orthorhombic WSnO5 (Pmc21, no. 26) by DFT (PBEsol) → volume per atom 16.4 Å3/atom
Pb2TiSnO6 (I4mm), -2% uniaxial strain along [100] by DFT (PBEsol) → volume per atom 12.8 Å3/atom
monoclinic PtSnZr2S8 (C2/m, no. 12), +2.4% (100) biaxial strain by DFT (PBE) → volume per atom 23.8 Å3/atom
orthorhombic PdRuGe2 (Pmn21, no. 31), -1.5% (100) biaxial strain by PET-OMat-S (machine-learned potential) → volume per atom 15.5 Å3/atom
rocksalt germanium telluride (Fm-3m, no. 225), under 2 GPa pressure by DFT (PBEsol) → volume per atom 24.8 Å3/atom; vs observed: GeTe (Fm-3m) at ambient pressure: volume 27.16 Å³/atom (diffraction)
monoclinic MoTa2C3 (C2/m, no. 12), uniaxial strain ε = +0.75% along [001] by DFT (r2SCAN) → volume per atom 11.0 Å3/atom
SiGe (R-3m), -1% biaxial strain in the (11-20) plane by DFT (PBE) → volume per atom 21.8 Å3/atom
hexagonal dinickel silicide (P-62m, no. 189) by PET-OMat-S (machine-learned potential) → volume per atom 11.0 Å3/atom; vs observed: Ni2Si (P63/mmc): volume 10.51 Å³/atom (diffraction)
orthorhombic Hf2PbSnO6 (Amm2, no. 38) by DFT (r2SCAN) → volume per atom 14.3 Å3/atom
Y2CH2 (I-4m2) by DFT (r2SCAN) → volume per atom 21.7 Å3/atom
rutile-type zirconia (P42/mnm, no. 136) by DFT (r2SCAN) → volume per atom 12.9 Å3/atom; vs observed: ZrO2 (P21/c): volume 11.72 Å³/atom (diffraction)
MgAu2C2 (P-3m1) by revPBE → volume per atom 14.8 Å3/atom
orthorhombic Cu3Ni3LiGe (Amm2, no. 38) by DFT (r2SCAN) → volume per atom 11.3 Å3/atom
rhombohedral AlInCo4Fe2 (R-3m, no. 166), +3.6% (0001) biaxial strain by DFT (PBEsol) → volume per atom 12.5 Å3/atom
CaCdTe2Se8 (I-4), at 4 GPa by PET-OMat-S (machine-learned potential) → volume per atom 25.7 Å3/atom
TiSi3O8 (R3m), -3% uniaxial strain along [1-100] by PET-OMat-S (machine-learned potential) → volume per atom 17.8 Å3/atom
SrO (P63/mmc) by MACE-MPA-0 (machine-learned potential) → volume per atom 17.5 Å3/atom; vs observed: SrO (Fm-3m): volume 17.18 Å³/atom (diffraction)
orthorhombic VTiW2S8 (Pmm2, no. 25) by PBE+D3(BJ) → volume per atom 17.4 Å3/atom
trigonal Sn2GePb (P3m1, no. 156), uniaxial strain ε = -3% along [0001] by SCAN → volume per atom 32.7 Å3/atom
PbMnO4 (P21/c) by PBE+U → volume per atom 15.3 Å3/atom
Hf4NbN5 (Immm) by DFT (PBEsol) → volume per atom 11.2 Å3/atom
orthorhombic TaZrSi4 (F222, no. 22) by DFT (PBEsol) → volume per atom 15.2 Å3/atom
monoclinic Hg2CdTe3 (Cm, no. 8) by Stillinger-Weber (force field) → volume per atom 33.8 Å3/atom
orthorhombic Zn2MgTe3 (Imm2, no. 44), +2% (001) biaxial strain by DFT (PBEsol) → volume per atom 30.1 Å3/atom
HgZnSe2 (P3m1) by DFT (PBEsol) → volume per atom 25.6 Å3/atom
B2 NiAl (Pm-3m) by DFT (LDA) → volume per atom 11.4 Å3/atom; vs observed: volume 11.96 Å³/atom (diffraction)
cubic barium stannate by DFT (PBE) → volume per atom 14.7 Å3/atom; vs observed: volume 13.87 Å³/atom (diffraction)
Ga5P3As2 (R3m), -0.75% biaxial strain in the (0001) plane by DFT (PBE) → volume per atom 21.7 Å3/atom
monoclinic tungsten diphosphide, uniaxial strain ε = +1.5% along [010] by DFT (PBEsol) → volume per atom 14.6 Å3/atom; vs observed: unstrained WP2 (C2/m): volume 14.60 Å³/atom (diffraction)
tetragonal GeScInTe4 (I-4m2, no. 119) by PET-MAD-S 1.6 (machine-learned potential) → volume per atom 30.3 Å3/atom
hexagonal Sn6Re6Lu (P6/mmm, no. 191) by PET-OMAD-S (machine-learned potential) → volume per atom 18.4 Å3/atom
monoclinic Ti2GeSi3 (C2, no. 5), -4.5% (001) biaxial strain by DFT (PBEsol) → volume per atom 13.2 Å3/atom